Fr2TlScCl6 (Fm-3m); PBEsol+SOC; hole conductivity effective mass (directional harmonic mean) 0.659 m0; shear modulus (VRH average) 7.51 GPa; polycrystalline Young's modulus (Hill) 20.20 GPa; elastic modulus C$_{11}$ 47.92 GPa; elastic modulus C$_{12}$ 8.46 GPa
rhombohedral AgYSSe (R3m); HSE06 hybrid DFT; calculated min. direct gap 3.194 eV
LiInS2 (P3m1); r2SCAN meta-GGA; volume 20.4 Å³/atom [experimental value: LiInS2 (Pna21): volume 22.43 Å³/atom (diffraction)]
orthorhombic Ca$_3$Fe$_2$O$_5$ (Immm); HSE06 hybrid DFT; volume 12.8 Å³/atom